First-principles data

According to PBE, ScNbC2 (space group P4/mmm) has an E_f of -0.66 eV atom⁻¹.

At the PBE level, Zr₃TaFe₈ (space group R3m) shows an E_f of -0.26 eV atom⁻¹.

At the PBE+U level, LiCoRhF6 (space group P42nm) shows an E_f of -2.36 eV atom⁻¹.

At the PBE+D3(BJ) level, ordered W₀.₇₅Mo₀.₂₅S₂ (space group P-6m2) (+2.25% shear deformation between [1-100] and [0001]) shows an avg. NN distance rNN of 2.404 Å, a shortest W–neighbor distance in the first coordination shell of 2.406 Å and a maximum first-shell W–neighbour separation r_max of 2.409 Å.

At the PBEsol+SOC level, t-hafnium oxide shows a lowest zone-center optical phonon frequency (negative if imaginary) of 73.97 cm^-1.

At the revPBE level, HfMo₂ (space group Fd-3m) (uniaxial strain ∥ [110]: +1%) shows a DOS within ~0.2 eV of EF of 0.529 states/eV per atom.

According to PBEsol+D3(BJ), lanthanum hexaboride (space group Pm-3m) (uniaxial strain ∥ [001]: -0.75%) has an average volume per atom of 9.8 Å³ per atom. Experimentally, unstrained LaB6 (Pm-3m) has a volume of 10.26 Å³/atom (diffraction).

At the optB86b-vdW level, Pt₂Si₃C₃Sn₂ (space group P3m1) (+1.2% biaxial strain parallel to (11-20)) shows a DOS within ~0.2 eV of EF of 0.301 states/eV per atom.

At the PW91 level, L10 FeNi (space group P4/mmm) shows a magnetic moment of 1.59 μB/atom. When Fe0.5Ni0.5 (alloy, Fm-3m) is measured, the saturation moment per atom is 1.69 μB (experimental value quoted from Swartzendruber et al.).

At the r2SCAN level, Ca₄PdO₆ (space group R-3c) (-1.2% biaxial strain parallel to (0001)) shows a calculated E_gap of 2.18 eV.

According to PBE, ZnAg₂Ge (space group Fm-3m) has a lowest zone-center optical phonon frequency (negative if imaginary) of 79.11 cm^-1.

At the r²SCAN+rVV10 level, YAlN₂ (space group R-3m) shows a harmonic average of the effective mass of holes over crystal directions of 0.470 m0.

According to MACE-MPA-0 (machine-learned potential), Fe2GaAs (space group P21) (+2% biaxial strain in the (001) plane, other dimensions held) has an E(ε) − E(0) of 7.804 meV per atom and a direction-averaged in-plane stress σip (positive for tension) of 4.598 GPa.

At the vdW-DF-cx level, MoP (space group P-6m2) (-1% biaxial strain in the (10-10) plane) shows a DOS within ~0.2 eV of EF of 0.387 states/eV per atom, an average Fermi velocity of 6.253 10⁵ m/s, an E(ε) − E(0) of 4.488 meV per atom and a direction-averaged in-plane stress σip (positive for tension) of -4.887 GPa.

At the PBE level, Mg₂SnGeN₄ (space group Pc) (uniaxial strain ∥ [001]: +2%) shows an electron effective mass of 0.21 m0.

At the PET-MAD-S 1.6 (machine-learned potential) level, NaHgAsS₃ (space group Cc) shows an E_f of -0.55 eV atom⁻¹.

According to HSE06@PBE, AlGaB2N4 (space group Amm2) (+2% uniaxial strain along [001], other dimensions held) has a calculated Eg (direct) of 4.624 eV.

According to r²SCAN+rVV10, Ti₂VCN₂ (space group P3m1) (remark: doubtful: it includes the strain energy of another functional's geometry) has an E_f of -1.51 eV atom⁻¹.

According to PBE, InSb (space group P4/mmm) (remark: without LO-TO splitting) has an ω_max(Γ) of 80 cm^-1. Measurements on InSb (F-43m) find a highest zone-centre phonon of 179.5 cm⁻¹ (300 K, THz-TDS and far-FTIR reflectivity).

At the PBE level, MoNiB (space group Pnma) shows a maximum local spin moment of 0.000 Bohr magnetons.

At the PBEsol level, CoAl (space group Cm) (+2% biaxial strain in the (010) plane, other dimensions held) shows a magnetic moment of 0.19 μB/atom.

At the PBEsol level, BaBi₂HfO₆ (space group R32) (at a pressure of 6 GPa) shows a lattice parameter a of 6.114 Å, a unit-cell edge length c of 14.36 Å, a theoretical density of 8.889 g cm⁻³, an avg. NN distance rNN of 2.131 Å and an average of the 6 shortest interatomic distances from the Bi site of 2.307 Å.

According to PBEsol, InGaO₃ (space group R3c) (+1.6% biaxial strain in (0001), no Poisson relaxation) has an avg. NN distance rNN of 1.998 Å, a shortest In–neighbor distance in the first coordination shell of 2.140 Å and a maximum first-shell In–neighbour separation r_max of 2.261 Å.

According to SevenNet-0+D3(BJ) (machine-learned potential), ordered In₀.₅Ga₀.₅S (space group R3m) has a G_VRH of 15.58 GPa, an isotropic Young's modulus in the Voigt–Reuss–Hill (VRH) scheme of 40.75 GPa, a second-order elastic constant C11 of 85.24 GPa, a second-order elastic constant C12 of 37.10 GPa, a second-order elastic constant C13 of 11.22 GPa and a second-order elastic constant C33 of 49.46 GPa.

According to SevenNet-l3i5 (machine-learned potential), In3AlO6 (space group R3) (remark: without LO-TO splitting) has an ω_max(Γ) of 614 cm^-1.

At the PBE level, 4H-SiC (space group P63mc) (started as P63mc (form 1)) shows a ΔE (vs. P3m1 phase) of 0.39 meV per atom.

At the r2SCAN level, rock-salt AgBr (space group Fm-3m) (started as P21/m) shows a G_VRH of 10.09 GPa, an isotropic Young's modulus in the Voigt–Reuss–Hill (VRH) scheme of 28.18 GPa, a second-order elastic constant C11 of 66.22 GPa, a second-order elastic constant C12 of 35.00 GPa, a second-order elastic constant C44 of 7.46 GPa and an E − E_rocksalt of 0.03 meV per atom. Experiment gives it a shear modulus of 9 GPa (rocksalt), a Young's modulus of 25.3 GPa, a C11 of 56.3 GPa (rock-salt, single crystal, 300 K), a C12 of 33 GPa (single crystal, 293 K, ultrasonic) and a C44 of 7.2 GPa (bromyrite, single crystal, 299 K).

At the SCAN level, tetragonal Nb₄N₃ (+1.5% biaxial strain parallel to (110)) shows a DOS within ~0.2 eV of EF of 0.363 states/eV per atom, an E(ε) − E(0) of 8.791 meV per atom and a direction-averaged in-plane stress σip (positive for tension) of 8.034 GPa.

At the MACE-MPA-0 (machine-learned potential) level, Sn2GeSiO8 (space group Pm) shows an average volume per atom of 10.7 Å³ per atom.

At the PBE level, cubic gallium nitride (-1.2% biaxial strain parallel to (110)) (remark: without LO-TO splitting) shows an ω_max(Γ) of 534 cm^-1. In experiments on unstrained GaN (F-43m), the highest zone-centre phonon is 552 cm⁻¹.

According to PBEsol, Mo₃Ru₆Co (space group P3m1) has an average volume per atom of 13.7 Å³ per atom.

At the GFN1-xTB (tight binding) level, MoWS4 (space group P-6m2) (+2% biaxial strain in the (0001) plane, other dimensions held) (remark: doubtful: it relaxed to a cell whose proportions differ from the given one's by over 8%) shows a calculated E_gap of 0.55 eV. In experiments on unstrained MoWS4 (alloy, P63/mmc), the band gap is 1.4 eV (photoluminescence at ambient conditions).